Task: estimate the HSE result for InBSb2 (No. 115) (+0.8% uniaxial strain along [001]).
Answer: DOS within ~0.2 eV of EF 0.037 states/eV per atom

Q: What does GGA-PBEsol give for WRu2Cu (No. 225)?
A: The bulk modulus K is 293 GPa.

Q: What does r²SCAN+D3(BJ) give for Cu2ZnI4 (No. 121)?
A: The V/N is 30.4 Å³ per atom.

Q: What does LDA give for ordered Hf0.5Zr0.5Ag5 (No. 139)?
A: The formation enthalpy is -0.02 eV atom⁻¹.

Q: What does SevenNet-0 (machine-learned potential) give for TiNbAu (No. 129)?
A: The elastic stiffness constant C44 is 30.19 GPa, the polycrystalline Poisson's ratio ν (Hill average) is 0.426, the longitudinal wave speed cL in a polycrystal is 4.142 km s⁻¹, the transverse acoustic velocity vT in polycrystalline form is 1.491 km s⁻¹ and the θD^el is 193.9 K.

Task: estimate the GGA-PBEsol result for NaBaNb2O6 (P4/mmm).
Answer: calculated band-gap energy 0.00 eV

Task: estimate the r²SCAN result for ordered Cs0.75Rb0.25I (No. 65).
Answer: calculated density 3.614 g/cm3, mean nearest-neighbour distance 3.811 Å, unit-cell edge length a 10.89 Å, unit cell dimension b 15.39 Å, unit cell dimension c 5.438 Å and average I-site bond length (6 nearest neighbors) 3.848 Å

Q: What does r²SCAN give for MoAu8 (I4/mmm)?
A: The calculated band-gap energy is 0.00 eV.

Q: What does r²SCAN give for ordered In0.75Ga0.25As (No. 38)?
A: The calculated band-gap energy is 0.24 eV.
In experiments on In0.75Ga0.25As (alloy, F-43m), the band gap is 0.57 eV (12 K, band-to-band photoluminescence peak).

Q: What does GGA-PBEsol give for AgGa5S4Se4 (No. 111)?
A: The elastic stiffness constant C33 is 49.92 GPa, the elastic stiffness constant C44 is 20.23 GPa, the highest Γ-point phonon frequency of the simulation cell is 349.0 cm-1, the polycrystalline Poisson's ratio ν (Hill average) is 0.289, the longitudinal wave speed cL in a polycrystal is 3.785 km s⁻¹ and the transverse acoustic velocity vT in polycrystalline form is 2.061 km s⁻¹.

Task: estimate the HSE06+D3 result for ClF (P21/c) (at 3 GPa) (remark: without LO-TO splitting).
Answer: top zone-centre optical mode 776 cm-1

Task: estimate the TPSS result for germanium ditelluride (GeTe2) (No. 164).
Answer: DOS within ~0.2 eV of EF 0.594 states/eV per atom and average Fermi velocity 10.37 10⁵ m/s

Q: What does DD-r²SCANH give for ordered RbLaS0.5Se1.5 (No. 156)?
A: The calculated lowest direct band-gap energy E_dir is 4.183 eV.

Task: estimate the HSE result for ordered Rb0.5Cs2.5P (No. 156).
Answer: calculated band-gap energy 0.41 eV

Task: estimate the PBEsol+DMFT result for YRu2P2 (No. 139).
Answer: max. long-lived d moment (PM state) 0.010 μB, maximum instantaneous local moment of a d shell 1.441 μB and quasiparticle mass enhancement 1.072

Q: What does GGA-PBEsol give for Cd2Hg2SeS2Te (Pm) (+2% uniaxial strain along [010])?
A: The V/N is 28.2 Å³ per atom.

Q: What does r²SCAN+D3(BJ) give for HfTi2Te6 (P-31m) (-2% biaxial strain in the (0001) plane)?
A: The lowest zone-center optical phonon frequency (negative if imaginary) is 71.42 cm-1.

Q: What does LDA give for Mg5ZnS2Se2Te2 (No. 1)?
A: The V/N is 25.5 Å³ per atom.

Q: What does HSE give for SrAuIn2Ge (I4mm) (remark: without LO-TO splitting)?
A: The top zone-centre optical mode is 210 cm-1.

Q: What does BEEF-vdW give for open-framework silicon (Si24) (No. 63) (+1.6% uniaxial strain along [010]) (remark: without LO-TO splitting)?
A: The top zone-centre optical mode is 512 cm-1.
In the lab, unstrained Si (Fd-3m) shows a highest zone-centre phonon of 520 cm⁻¹ (Raman scattering).

Task: estimate the BEEF-vdW result for BiSAt (P21/m).
Answer: V/N 40.8 Å³ per atom

Task: estimate the r²SCAN+rVV10+SOC result for CsInBr2 (R-3m).
Answer: formation enthalpy -1.48 eV atom⁻¹

Q: What does MACE-MPA-0+D3(BJ) (machine-learned potential) give for Mg2AsPS6 (R3)?
A: The bulk modulus K is 31 GPa.

Task: estimate the HSE result for EuNi3 (No. 166) (remark: doubtful: the cells may be in different spin or electronic states, so their differences needn't come from the stated change).
Answer: V/N 17.8 Å³ per atom